First-principles data

crystal & symmetry & case & functional & remark & result & measured \\
\hline
monoclinic ordered In$_{0.125}$Ga$_{0.5}$Al$_{0.375}$N & Cm & - & TASK & - & calculated max. energy gap near E$_F$ 3.017 eV; calculated gap between the highest occupied and lowest unoccupied levels 3.017 eV & - \\
cubic Fr$_3$FeF$_6$ & Fm$\bar{3}$m & Mg$_{Fe}$ center, 1 in 4 & r2SCAN+rVV10 & - & calculated max. energy gap near E$_F$ 2.142 eV; calculated gap between the highest occupied and lowest unoccupied levels 0.000 eV & - \\
Sn3Si5 & Pmm2 & neutral Si-on-Sn antisite (site 1 of 3), 32-atom cell & HSEsol & - & calculated max. energy gap near E$_F$ 0.349 eV; calculated gap between the highest occupied and lowest unoccupied levels 0.349 eV & - \\
orthorhombic Na$_2$NiO$_2$ & Cmc2$_1$ & Ga$_{Ni}$ center, 1 in 6 & HSE06 & - & calculated max. energy gap near E$_F$ 1.783 eV; calculated gap between the highest occupied and lowest unoccupied levels 0.278 eV; net μ$_{spin}$ per cell 1 μB; maximum spin magnetic moment on a single atom 0.550 μB & - \\
monoclinic ordered In$_{0.25}$Al$_{0.75}$P$_{0.75}$As$_{0.25}$ & C2 & Va$_{Al}^{0}$ center (next to 1 As and 3 P), 48-atom cell & HSE06 & - & calculated max. energy gap near E$_F$ 0.697 eV; calculated gap between the highest occupied and lowest unoccupied levels 0.697 eV; net μ$_{spin}$ per cell 1 μB; maximum spin magnetic moment on a single atom 0.188 μB & - \\
Ag4TiTe4 & I-42m & Bi substituting for Ti, 1 in 4 & HSE06 & - & calculated max. energy gap near E$_F$ 1.522 eV; calculated gap between the highest occupied and lowest unoccupied levels 0.000 eV & - \\
cubic hafnium vanadate & Pa$\bar{3}$ & In$_{V}$ center, 1 in 8 & HSE06 & - & calculated max. energy gap near E$_F$ 2.265 eV; calculated gap between the highest occupied and lowest unoccupied levels 0.690 eV; net μ$_{spin}$ per cell 2 μB; maximum spin magnetic moment on a single atom 0.581 μB & - \\
Mg2PdO4 & Imma & neutral O vacancy (next to 3 Mg and 1 Pd), 56-atom cell & RS-DDH & doubtful & calculated max. energy gap near E$_F$ 1.516 eV & - \\
monoclinic KLaGeSe$_4$ & P2$_1$ & - & HSE06 & - & calculated max. energy gap near E$_F$ 2.621 eV; calculated gap between the highest occupied and lowest unoccupied levels 2.621 eV & - \\
Zn6S3Se2Te & Cm & neutral Zn vacancy (next to 1 S, 1 Se and 2 Te), 36-atom cell & r2SCAN & doubtful & calculated max. energy gap near E$_F$ 0.960 eV & - \\
Cd3Hg2Se2Te3 & Cm & - & M08-SO & - & calculated max. energy gap near E$_F$ 2.375 eV; calculated gap between the highest occupied and lowest unoccupied levels 2.375 eV & - \\
MgZn3S4 & Cm & Ga substituting for Zn (site 1 of 3), 1 in 12 & RS-DDH & - & calculated max. energy gap near E$_F$ 2.254 eV; calculated gap between the highest occupied and lowest unoccupied levels 0.000 eV & Zn0.75Mg0.25S (alloy, P63mc): band gap 3.95 eV (film, 300 K, optical transmission) \\
rhombohedral Na$_2$ScAgCl$_6$ & R3 & - & DD-r2SCANH & - & calculated max. energy gap near E$_F$ 6.326 eV; calculated gap between the highest occupied and lowest unoccupied levels 6.326 eV & - \\
orthorhombic KMgTlSiTe$_4$ & I222 & Ag$_{Mg}$ center, 1 in 4 & LDA & - & calculated max. energy gap near E$_F$ 1.382 eV; calculated gap between the highest occupied and lowest unoccupied levels 0.000 eV & - \\
MgCd3Zn2O6 & R3 & neutral O vacancy (site 1 of 4), 24-atom cell & HSE06 & - & calculated max. energy gap near E$_F$ 1.510 eV; calculated gap between the highest occupied and lowest unoccupied levels 1.510 eV & - \\
In4Ga3AlAs8 & Pm & neutral In-on-Ga antisite (site 1 of 3), 32-atom cell & HSE06 & - & calculated max. energy gap near E$_F$ 0.857 eV; calculated gap between the highest occupied and lowest unoccupied levels 0.857 eV & - \\
tetragonal trilead tetraoxide & P4$_2$/mbc & - & MN12-SX & - & calculated max. energy gap near E$_F$ 2.290 eV; calculated gap between the highest occupied and lowest unoccupied levels 2.290 eV & band gap 2.14 eV (red lead) \\
Rb2K2HgP2 & R-3m & - & HSE06 & - & calculated max. energy gap near E$_F$ 1.506 eV; calculated gap between the highest occupied and lowest unoccupied levels 1.506 eV & - \\
monoclinic Cs$_2$Pb$_2$STe$_2$ & C2/m & Va$_{Pb}^{0}$ center, 28-atom cell & r2SCAN & - & calculated max. energy gap near E$_F$ 1.002 eV; calculated gap between the highest occupied and lowest unoccupied levels 0.000 eV & - \\
epsilon-silver vanadium oxide & C2/m & - & LDA & - & calculated max. energy gap near E$_F$ 0.747 eV; calculated gap between the highest occupied and lowest unoccupied levels 0.747 eV & Ag2V4O11 (C2/m): band gap 2.1 eV (nanostructure, UV-vis absorption) \\
RbK2I3 & Immm & - & HSE06 & - & calculated max. energy gap near E$_F$ 4.843 eV; calculated gap between the highest occupied and lowest unoccupied levels 4.843 eV & - \\
monoclinic ordered Cs$_{0.5}$K$_{0.5}$O & C2/c & - & LDA & - & calculated max. energy gap near E$_F$ 1.882 eV; calculated gap between the highest occupied and lowest unoccupied levels 1.882 eV & - \\
cubic Tl$_3$TaS$_4$ & I$\bar{4}$3m & - & DD-r2SCANH & - & calculated max. energy gap near E$_F$ 3.628 eV; calculated gap between the highest occupied and lowest unoccupied levels 3.628 eV & band gap 2.6 eV \\
triclinic silver vanadium trioxide & P1 & - & r2SCAN & - & calculated max. energy gap near E$_F$ 1.738 eV; calculated gap between the highest occupied and lowest unoccupied levels 1.738 eV & - \\